First-principles data

Compound  Space group  System  Theory  Remark  Result  experiment
Ta3VO10  Pm  +2.4% biaxial strain in the (001) plane  vdW-DF-cx  -  theoretical electronic band gap 1.43 eV  -
rock-salt AgBr  -  -  GFN1-xTB (tight binding)  -  theoretical Eg (direct) 3.072 eV  AgBr (phase not stated): smallest direct gap = 4.44 eV (4.2 K, exciton peak plus binding energy, optical absorption)
MgB2I8  P-3m1  -  PBE+D3(BJ)  -  theoretical Eg (direct) 0.882 eV  -
BiCuSeO  No. 129  biaxially strained by -3% in the (110) plane, cell otherwise fixed  vdW-DF  -  lowest zone-center optical phonon frequency (negative if imaginary) 49.05 1/cm  -
Pb3Ti2SnO9  P4mm  -1.5% biaxial strain in the (001) plane  hybrid DFT (HSE06)  doubtful: it includes the strain energy of another functional's geometry  E(ε) − E(0) -2.555 meV atom⁻¹  -
Mg3AsH3  No. 221  -  DFT-PBEsol  -  volume per atom 16.8 Å^3/atom  -
ordered InP0.375As0.625  No. 6  -2% biaxial strain parallel to (001)  DFT-PBEsol  -  E(ε) − E(0) 8.614 meV atom⁻¹; mean in-plane normal stress in the tension-positive convention -2.582 GPa  -
Na4AuBiS4  No. 12  -1.2% axial strain in the [010] direction  DFT-PBEsol  -  maximum distance from Bi to its first-shell neighbors 2.753 Å; strain averaged over the two transverse directions 0.428 %  -
Ni3Cu3Sn2  No. 6  -3% biaxial strain parallel to (001)  DFT (LDA)  -  N(E) within ~0.2 eV of EF 0.454 states/eV per atom; E(ε) − E(0) 16.00 meV atom⁻¹; mean in-plane normal stress in the tension-positive convention -6.125 GPa  -
GaSbTe3  No. 12  -  PBE+D3(BJ)  -  avg. NN distance at the Ga site (5 neighbors) 2.886 Å  -
NiCu4Al7  No. 47  -  DFT-PBE  -  volume per atom 15.7 Å^3/atom  -
double perovskite Ba2YTaO6  No. 225  -  DFT-PBEsol  -  volume per atom 14.9 Å^3/atom  -
ordered Mg0.5Cd0.5S  No. 123  -  revPBE+D3(BJ)  -  theoretical electronic band gap 0.31 eV  -
tetragonal TlS  I4/mcm  -  DFT-PBE  without LO-TO splitting  ω_max(Γ) 283 1/cm  -
ordered In0.125Ga0.625Sc0.25N  No. 111  -1% axial strain in the [001] direction  GFN1-xTB (tight binding)  -  volume per atom 11.9 Å^3/atom  -
CdZnW2O8  P2  +0.8% uniaxial strain along [001]  DFT-PBE  -  E(ε) − E(0) 0.356 meV atom⁻¹; uniaxial tensile stress (negative in compression) 1.232 GPa  -
LaScO3  No. 156  -  DFT (LDA)  -  theoretical Eg (direct) 3.553 eV  LaScO3 (Pnma): band gap = 6.0 eV (onset of optical conductivity)
CuAu-ordered In0.5Ga0.5Sb  -  +1.2% axial strain in the [100] direction  MACE-MPA-0 (machine-learned potential)  without LO-TO splitting  ω_max(Γ) 192 1/cm  -
rhombohedral perovskite LaAlO3  -  -  DFT-PBEsol  doubtful  harmonic mean of the directional hole effective masses 1.604 mₑ  -
TiMoS3Se  No. 156  -  DFT (LDA)  doubtful  N(E) within ~0.2 eV of EF 0.212 states/eV per atom  -
MnGaSe2Br  No. 10  -  DFT-PBEsol  not the ground state  magnetic moment 0.96 μB per atom  -
Co3Pt2Cu3  No. 99  -  DFT (LDA)  -  N(E) within ~0.2 eV of EF 0.907 states/eV per atom; spin polarization P close to the Fermi level -52.32 %; max. atomic spin moment ms 1.630 Bohr magnetons  -
La3YO6  Pm  -  DFT-PBEsol  doubtful  harmonic mean of the directional hole effective masses 2.087 mₑ  -
ordered Si1.5Ge0.5C  No. 44  +0.8% axial strain in the [100] direction  DFT-PBEsol  -  lattice parameter a 3.230 Å; b-axis length 10.12 Å; cell parameter along the c axis 4.808 Å; theoretical density 3.824 g/cm3; average nearest-neighbor distance ⟨dNN⟩ 1.984 Å; shortest center-to-vertex distance in the C coordination polyhedron 1.913 Å  -
NbWTe4  P-6m2  -2% biaxial strain in the (0001) plane  rev-vdW-DF2  -  volume per atom 25.6 Å^3/atom  -
RuCo3NiSi10  Cm  at 12 GPa  vdW-DF-cx  -  N(E) within ~0.4 eV of EF 0.320 states/eV per atom  -
3R-GaSe  -  +1% biaxial strain parallel to (0001)  optB88-vdW  -  E(ε) − E(0) 1.766 meV atom⁻¹; mean in-plane normal stress in the tension-positive convention 0.981 GPa  -
TaCo3  R-3m  -  MACE-MPA-0 (machine-learned potential)  -  volume per atom 12.2 Å^3/atom  volume = 12.21 Å³/atom (diffraction)
Ba8NBi4F  No. 12  +1% axial strain in the [001] direction  AM05  -  volume per atom 38.0 Å^3/atom  -
ordered NbAs0.25P0.75  No. 5  -  PET-OMat-S (machine-learned potential)  -  E_f -0.90 eV atom⁻¹  -
Mn3SnN  No. 166  at 8 gigapascals  DFT-PBE  -  lattice parameter a 5.384 Å; cell parameter along the c axis 6.867 Å; theoretical density 8.599 g/cm3; average nearest-neighbor distance ⟨dNN⟩ 2.082 Å; shortest center-to-vertex distance in the N coordination polyhedron 1.930 Å; maximum distance from N to its first-shell neighbors 1.930 Å  -
C5Si7  P3m1  -  PET-MAD-S 1.6 (machine-learned potential)  -  volume per atom 11.6 Å^3/atom  -